Simulation summary

Calculations on a (010)-oriented surface of ordered Mg<sub>0.25</sub>Zn<sub>0.75</sub>O (space group Amm2) (11.9 Å film) with PBE+D3(BJ) (remark: doubtful: it includes the strain energy of another functional's geometry) yield a surface formation energy of 2.84 J/m^2. With LDA, we obtain for a sheet of Sb2Se2Te (space group R3m) (3 layers) (remark: doubtful) an ionisation energy of 4.66 eV. With HSE06@PBE, we obtain for a (100)-oriented surface of ordered KCl<sub>0.6</sub>Br<sub>0.4</sub> (space group C2/m) (13.3 Å film) an electron affinity (EA) of 2.23 eV. Calculations on the neutral arsenic vacancy (V<sub>As</sub>) (3-fold site) in As<sub>2</sub>S<sub>3</sub> (arsenic trisulfide) (space group C2/m) (30-atom cell, As-rich) with PBE+D3(BJ) yield an E<sub>form</sub> of 2.17 eV. When GaAs (F-43m) is measured, the formation enthalpy is -87.8 kJ/mol (at 298 K, by tin solution calorimetry). With PBEsol, we obtain for 2H-gallium arsenide (remark: doubtful: it includes the strain energy of another functional's geometry) a formation enthalpy of -0.29 eV per atom. With LDA, we obtain for a (11-20)-oriented surface of BePdF<sub>6</sub> (space group R-3) (9.6 Å film) an electron affinity (EA) of 9.38 eV. Calculations on Mg<sub>4</sub>AlSb (space group R-3m) with PBE+D3 (remark: doubtful) yield a DOS near E<sub>F</sub> (about ±0.4 eV) of 0.210 states/eV per atom. Calculations on Nb<sub>2</sub>CN (space group R-3m) with PBE (remark: doubtful: it includes the strain energy of another functional's geometry) yield a formation enthalpy of -0.94 eV per atom.